DFT results

Formula, Symmetry, System, Method, Remark, V/N [A^3/atom], lab value
trigonal AuNi₃In₄, P3m1, -, GGA-PBEsol, -, 17.6, -
InAl4PN6, P3m1, -, PET-OMat-S (machine-learned potential), -, 11.6, -
trirutile CoTa₂O₆, -, under uniaxial strain of -0.75% in the [100] direction, GGA-PBEsol, -, 11.3, unstrained CoTa2O6 (P42/mnm): volume 11.43 Å³/atom (diffraction)
tetragonal CeRu₂Si₂, I4/mmm, (001) in-plane biaxial strain of -0.5%, GGA-PBEsol, -, 16.5, unstrained CeRu2Si2 (I4/mmm): volume 17.15 Å³/atom (diffraction)
orthorhombic K₃Na₂Cl₅, Immm, -, PET-MAD-S 1.6 (machine-learned potential), -, 27.4, -
monoclinic NaOH, -, under uniaxial strain of +1.5% in the [010] direction, PET-OMAD-S (machine-learned potential), -, 10.3, unstrained NaOH (P21/m): volume 10.98 Å³/atom (diffraction)
cubic TaCo₂, Fd3̄m, -, DFT-LDA, doubtful, 11.9, volume 12.59 Å³/atom (diffraction)
L10 FeNi, P4/mmm, -, GGA-PBEsol, -, 10.8, volume 11.49 Å³/atom (diffraction)
rhombohedral WSSe, R3m, -, PBE+D3(BJ), -, 18.5, -
tetragonal Ba₆SiGeO₁₀, I4̄2m, (110) in-plane biaxial strain of -1%, GGA-PBEsol, -, 16.6, -
trigonal Y₃Sc₂AlN₆, P3m1, under uniaxial strain of -2.4% in the [112̄0] direction, PET-OMat-S (machine-learned potential), -, 12.5, -
trigonal NiAgIn, P3m1, -, GGA-PBEsol, -, 15.6, -